First-principles data

| crystal | symmetry | system | functional | remark | result | experiment |
|---|---|---|---|---|---|---|
| KBa₄Sb₃O | I4/mcm | - | PBE | - | formation energy per atom -1.34 eV per atom | - |
| Pb2SnTiO6 | R3m | +0.8% uniaxial strain along [0001] | PBE | - | mean strain normal to the load axis -0.144 % | - |
| GaNbC2 | P63mc | -1.5% biaxial strain in the (11-20) plane | LAK | doubtful | hole conductivity effective mass (directional harmonic mean) 0.752 m_0 | - |
| ordered PdGe₀.₅Si₀.₅ | Pm | - | PBE | - | mean density of states in a window of roughly ±0.4 eV centred on E_F 0.280 states/eV per atom | - |
| LuNbO₄ | Cmmm | - | HSE06@PBE | - | computed lowest direct band-gap energy E_dir 4.429 eV | - |
| δ-GaSe | P63mc | +3% biaxial strain in the (0001) plane | PBE+D3(BJ) | - | strain-induced change in total energy 13.60 meV/atom; mean in-plane stress (negative in compression) 2.939 GPa | - |
| ScAlNb₂O₈ | C222 | +1.2% biaxial strain in the (010) plane | r2SCAN | - | strain-induced change in total energy 3.377 meV/atom; mean in-plane stress (negative in compression) 3.829 GPa | - |
| WVO₄ | Cmmm | -1.2% uniaxial strain along [100] | MACE-MPA-0 (machine-learned potential) | doubtful: it relaxed to a cell whose proportions differ from the given one's by over 8% | cell volume per atom 11.5 A^3/atom | - |
| Sc2Co17B3 | R-3m | - | PBE | - | formation energy per atom -0.06 eV per atom | - |
| V₃BiSb | R-3m | +0.5% biaxial strain in the (0001) plane | r2SCAN | - | strain along the (0001) plane normal -0.345 % | - |
| rock-salt CsBr | Fm-3m | -3% biaxial strain in the (001) plane | PBE | - | cell volume per atom 47.9 A^3/atom | - |
| Sc2H3P3O9 | P63/m | +3.6% biaxial strain in the (0001) plane | PBE | - | strain along the (0001) plane normal -0.676 % | - |
| MgCdZn₂O₄ | Pm | - | PBEsol | doubtful | ε(0) 9.8 | - |
| LaYTa2O8 | P2 | +0.5% uniaxial strain along [010] | PBE | - | cell volume per atom 13.4 A^3/atom | - |
| AlB3N3P | Pmm2 | - | PBE+D3(BJ) | - | mean density of states in a window of roughly ±0.2 eV centred on E_F 0.216 states/eV per atom | - |
| ordered NiGe₀.₃₇₅Si₀.₆₂₅ | Cm | -1.6% uniaxial strain along [010] | PBEsol | - | mean density of states in a window of roughly ±0.4 eV centred on E_F 0.291 states/eV per atom; strain-induced change in total energy 1.144 meV/atom; σ (uniaxial, tension positive) -1.546 GPa | - |
| Ti4CoAl7 | Pmmm | - | r2SCAN | not the ground state | magnetic moment per atom 0.16 Bohr magnetons per atom | - |
| ordered Sc₀.₅Al₀.₅N | P3m1 | on the lattice of InAlN2 | rSCAN | - | computed energy gap 3.42 eV | - |
| Ag4CuAl5 | P-6m2 | - | revPBE | - | cell volume per atom 16.7 A^3/atom | - |
| Ir₃Cu₅ | Cmm2 | - | PBE | - | mean density of states in a window of roughly ±0.2 eV centred on E_F 0.697 states/eV per atom | - |
| tetragonal Ru₂Ge₃ | - | - | LDA | - | cell volume per atom 14.7 A^3/atom | volume 14.76 Å³/atom (diffraction) |
| Fe4Co3Pt | P4/mmm | - | PBE | - | theoretical density 10.14 g/cm3; average nearest-neighbor distance 2.467 Å; lattice parameter a 5.819 Å; c-axis length 2.880 Å; average of the 8 shortest interatomic distances from the Pt site 2.602 Å | - |
| ZnBi | Pbca | +3% biaxial strain in the (001) plane | PBEsol | - | lattice parameter a 6.570 Å; b-axis lattice constant 8.185 Å; c-axis length 8.049 Å; theoretical density 8.421 g/cm3; average nearest-neighbor distance 2.706 Å; minimum first-shell coordination distance d_min of Bi 2.755 Å | - |
| TiN | Fm-3m | on the lattice of VN | r2SCAN | - | mean density of states in a window of roughly ±0.2 eV centred on E_F 0.356 states/eV per atom; Fermi-surface average of v_F 8.121 10⁵ m/s | - |
| Co₂Ni₂SiGe | Pm | +1.5% uniaxial strain along [001] | PET-OMat-S (machine-learned potential) | - | cell volume per atom 11.3 A^3/atom | - |
| NaAu₃Se₂ | P-3m1 | - | PBE | - | electron band mass 0.23 m_0 | - |
| HgZnTe2 | P3m1 | -1.5% biaxial strain in the (0001) plane | PBE | - | lattice parameter a 4.457 Å; c-axis length 7.540 Å; theoretical density 6.672 g/cm3; average nearest-neighbor distance 2.724 Å; minimum first-shell coordination distance d_min of Te 2.679 Å; distance from tellurium to the furthest atom in its first coordination sphere 2.842 Å | - |
| CdZnAl₄O₈ | F-43m | - | HSE06@PBE | - | computed energy gap 4.75 eV | - |
| low quartz (SiO₂) | - | +1% uniaxial strain along [1-100] | AM05 | - | strain-induced change in total energy 0.107 meV/atom; σ (uniaxial, tension positive) 0.698 GPa | - |
| ordered Sn₀.₅Ge₀.₂₅Si₀.₂₅ | R3m | - | PET-OMat-S (machine-learned potential) | - | formation energy per atom 0.18 eV per atom | - |
| FeCo | P-6m2 | on the lattice of TiCo | PBEsol | - | mean density of states in a window of roughly ±0.2 eV centred on E_F 1.241 states/eV per atom; Fermi-surface average of v_F 2.605 10⁵ m/s; spin polarization P close to the Fermi level -69.97 %; largest local spin magnetic moment μ_spin 2.784 Bohr magnetons | unstrained FeCo (Pm-3m): ordered moment 2.8 μB (for Fe, ordered alloy, approximate, neutron diffraction and magnetization) |
| HfPtS₄ | P2/m | +1% biaxial strain in the (100) plane | vdW-DF-C09 | - | computed energy gap 0.51 eV | - |